Calculated properties

Crystal & Space group & Case & Theory & Remark & Result & expt. \\
\hline
KCo2Sb2 & I4/mmm, #139 & - & r2SCAN+rVV10 & - & heat of formation -0.1 eV per atom & - \\
K2CaAs2 & Immm & - & r2SCAN+rVV10 & - & theoretical density 2.94 g/cc; energy above the convex hull of competing phases 162 meV/atom; cohesive energy Ec 2.73 eV per atom & - \\
CaSnSiS4 & P21, #4 & - & an independent-particle absorption spectrum (r2SCAN+rVV10, shifted to HSE06's gap) & - & Δn(589 nm) 0.052; refractive index at 589 nm 2.79; calculated offset of the absorption edge above Eg 0.13 eV & - \\
Ti6PbSb & Pm-3, #200 & - & DFT (r2SCAN) & - & cell volume per atom 18 A^3/atom & - \\
rutile GeO2 & P42/mnm & - & r2SCAN, averaged at 300 K & - & average hole effective mass 1.388 m_e & - \\
tellurium(IV) oxide & P-421m, #113 & - & r2SCAN, of the electrons alone, at long wavelengths & - & birefringence Δn 0.413; refr. index 2.047 & TeO2 (P41212): refractive index = 2.26 (at 633 nm); TeO2 (tellurite, Pbca): size of the birefringence = 0.35 (single crystal, at 671 nm) \\
WO2Cl2 & Fmm2 & - & r2SCAN+D4 & - & heat of formation -1.8 eV per atom & WO2Cl2 (phase not stated): formation enthalpy = -187.2 kcal/mol \\
CsBiTi2O6 & P4/mmm & - & DFT (PBE) & - & net spin moment 0.0 Bohr magnetons per atom & - \\
LiCuGe2Te3 & R3m, #160 & - & DFT (PBE) & - & net spin moment 0.0 Bohr magnetons per atom & - \\
MgZrSe2 & P63/mmc, #194 & - & DFT (r2SCAN) & - & heat of formation -1.4 eV per atom & - \\
MoTe4Br & P-1 & - & r2SCAN, averaged at 300 K & - & average hole effective mass 0.96 m_e & - \\
LuCd2 & P6/mmm & wavelength: 550, thickness: 10 & r2SCAN+rVV10, from the optical spectrum & - & intraband plasma energy ħω_p 6.11 eV & - \\
Pb2ZrTiO6 & P4mm & - & hybrid DFT (HSE06) & - & calculated minimum direct band gap 3.97 eV; theoretical density 7.81 g/cc; energy above the convex hull of competing phases 28 meV/atom & - \\
Li2H & P-3m1, #164 & - & rev-vdW-DF2 & - & theoretical density 0.71 g/cc; energy above the convex hull of competing phases 48 meV/atom; density of states at the Fermi level 0.18 per eV per atom & - \\
L12 TiCo3 & Pm-3m, #221 & - & DFT (r2SCAN) & - & net spin moment 0.7 Bohr magnetons per atom & - \\
SnAsPS & Pmn21 & - & r2SCAN+rVV10 & - & net spin moment 0.0 Bohr magnetons per atom & - \\
CuGa2Ge2P5 & C2, #5 & - & hybrid DFT (HSE06) & - & calculated VBM–CBM gap 1.5 eV & - \\
LaCuGe2 & Cmcm, #63 & - & DFT (r2SCAN) & - & net spin moment 0.0 Bohr magnetons per atom & - \\
Na4MgCr3O12 & P-3, #147 & temperature: 300 & Boltzmann equation in PET-MAD, on a structure that the potential relaxed and DFT didn't & - & mean ratio of phonon linewidth to phonon frequency at 300 K from the Boltzmann equation with MLIP force constants 13.3 % & - \\
LiSi2N3 & Cmc21, #36 & - & hybrid DFT (HSE06) & - & calculated VBM–CBM gap 6.5 eV & optical gap = 6.4 eV (the energy of exciton creation, at an unstated temperature, by diffuse reflectance) \\
MgBe2Cl6 & C2/c, #15 & - & hybrid DFT (HSE06) & - & calculated VBM–CBM gap 7.0 eV & - \\
platinous oxide & P42/mmc, #131 & - & PBEsol, quasi-harmonic to first order & - & average linear thermal expansion coefficient at 300 K (PBEsol) 5.2 10⁻⁶/K; average linear thermal expansion coefficient from 300 to 1000 K calculated with PBEsol 6.6 10⁻⁶/K; GGA-PBEsol mean Grüneisen coefficient at 300 K 1.25 & - \\
K2AgSbBr6 & Fm-3m, #225 & - & r2SCAN+rVV10 & - & highest hole effective mass in any crystal direction 0.34 m_e; splitting between the top two valence bands at the VBM 1.23 eV; minimum CB to CB+1 separation ΔE_min around the CBM 2.22 eV; smallest energy separation to the next band among states near the valence band maximum 1.13 eV; heaviest directional mass among electrons and holes 0.34 m_e; greater of the density-of-states masses mde and mdh 0.94 m_e & - \\
jadeite (NaAlSi2O6) & C2/c, #15 & - & DFT (r2SCAN) & - & cell volume per atom 10 A^3/atom & volume = 10.05 Å³/atom (297 K, diffraction) \\
LiAgCl2 & Pmn21, #31 & - & hybrid DFT (HSE06) & - & calculated VBM–CBM gap 3.9 eV & - \\
La3DyC8 & P4/mmm, #123 & - & DFT (r2SCAN) & 4f moments left out & net spin moment 0.0 Bohr magnetons per atom & - \\
HgSiSe3 & C2221, #20 & - & an optimally tuned hybrid (PBE-based) & - & optimally tuned αSR 34.0 %; position variance ⟨r²⟩ − ⟨r⟩² of the tuning Wannier function 2.21 Å² & - \\
Nb3Te4 & P63/m & - & DFT (r2SCAN) & - & heat of formation -0.6 eV per atom & - \\
Na3Cu3P2 & R-3m, #166 & temperature: 300, doping: 20 & scattering in proportion to the density of states in r2SCAN & - & thermopower at 300 K for electron doping of 10²⁰ cm⁻³ in the DOS scattering model -93 μV K⁻¹; thermoelectric power for 10²⁰ holes/cm³ at 300 K in the DOS scattering model 113 μV K⁻¹ & - \\
RbSbSeS & Cc, #9 & - & r2SCAN+rVV10 & - & calculated minimum direct band gap 1.76 eV & - \\
GaAlO3 & R3m, #160 & - & hybrid DFT (HSE06) & - & heat of formation -2.5 eV per atom & - \\
B3 beryllium monosulfide & - & - & DFT (r2SCAN) & - & calculated minimum direct band gap 6.24 eV & - \\